Simulation summary

Q: What does SevenNet-0 (machine-learned potential) give for CuPdAg4 [Pmmm]?
A: The bulk modulus K is 98 GPa.

Q: What does PBEsol give for LuNbS4 [C2/c]?
A: The bulk modulus K is 84 GPa.

Task: estimate the HSE06 result for Hf3Ni [P4/mmm].
Answer: bulk modulus K 120 GPa

Q: What does PET-MAD-S 1.6 (machine-learned potential) give for In2AlGaS4 [Cm]?
A: The bulk modulus K is 34 GPa.

Task: estimate the SevenNet-0 (machine-learned potential) result for InCu2Bi [Pmmn].
Answer: bulk modulus K 70 GPa

Q: What does PBEsol give for InB4P4Sb [I-4]?
A: The bulk modulus K is 127 GPa.

Q: What does PET-OMAD-S (machine-learned potential) give for AlSc4InN6 [P3m1]?
A: The bulk modulus K is 196 GPa.

Task: estimate the PBEsol result for vanadium tetraphosphide (VP4) [C2/m].
Answer: bulk modulus K 133 GPa

Q: What does PBEsol give for ZrTi2N3 [R32]?
A: The bulk modulus K is 279 GPa.

Q: What does SevenNet-0 (machine-learned potential) give for SrThCl6 [R-3] (remark: doubtful: it relaxed to a cell whose proportions differ from the given one's by over 8%)?
A: The bulk modulus K is 5 GPa.

Q: What does PET-OMat-S (machine-learned potential) give for Cs6Au2IBr3 [C2]?
A: The bulk modulus K is 9 GPa.

Task: estimate the PBEsol result for W2ZrTiN4 [P3m1].
Answer: bulk modulus K 322 GPa

Q: What does N12 give for Cd2Hg2SeTe3 [Pmm2]?
A: The bulk modulus K is 40 GPa.

Q: What does PET-OMat-S (machine-learned potential) give for MgAg2SiTe4 [I-4]?
A: The bulk modulus K is 39 GPa.

Q: What does PBEsol give for Zr2Ag3 [P4/nmm]?
A: The bulk modulus K is 127 GPa.

Q: What does PBEsol give for Cs2NaTaSe4 [I-42m]?
A: The bulk modulus K is 16 GPa.

Q: What does PET-OMat-S (machine-learned potential) give for CsNaCdS2 [I-4m2]?
A: The bulk modulus K is 20 GPa.

Task: estimate the PBEsol result for ZnAsP [Cm].
Answer: bulk modulus K 76 GPa

Q: What does PBEsol give for La3Pt6Cu2Au [C2/m]?
A: The bulk modulus K is 138 GPa.

Task: estimate the PET-MAD-S 1.6 (machine-learned potential) result for Ti3Mo3SnGe [R3].
Answer: bulk modulus K 156 GPa

In the lab, FeAsS (P21/c) shows a bulk modulus of 123 GPa (powder, synchrotron X-ray diffraction in a diamond anvil cell to 28.2 GPa).
Task: estimate the r2SCAN result for iron arsenide sulfide (FeAsS) [P21/c].
Answer: bulk modulus K 154 GPa

Task: estimate the r2SCAN result for CuGaTeSe [Cc].
Answer: bulk modulus K 61 GPa

Q: What does PBEsol give for Ba2Zn3 [Immm]?
A: The bulk modulus K is 27 GPa.

Task: estimate the PET-OMAD-S (machine-learned potential) result for RuPt [P4/mmm].
Answer: bulk modulus K 301 GPa

Task: estimate the PBEsol result for ZrCoAs [F-43m].
Answer: bulk modulus K 168 GPa

Q: What does PET-MAD-S 1.6 (machine-learned potential) give for Fr2LuAgI6 [Fm-3m]?
A: The bulk modulus K is 18 GPa.

Task: estimate the PBEsol result for SrCa3Zn2 [P4mm].
Answer: bulk modulus K 25 GPa

Task: estimate the SevenNet-0 (machine-learned potential) result for Co9Al2Ga [Immm].
Answer: bulk modulus K 200 GPa

Q: What does PBEsol give for ScRh3B2 [P6/mmm]?
A: The bulk modulus K is 240 GPa.

Task: estimate the MACE-MPA-0 (machine-learned potential) result for BeCdSe2 [Pna21].
Answer: bulk modulus K 57 GPa

Task: estimate the HSE06 result for RuCoNi2Si8 [P4/mmm].
Answer: bulk modulus K 189 GPa

Q: What does PET-MAD-S 1.6+D3(BJ) (machine-learned potential) give for Zn4SeTe3 [Pmm2]?
A: The bulk modulus K is 52 GPa.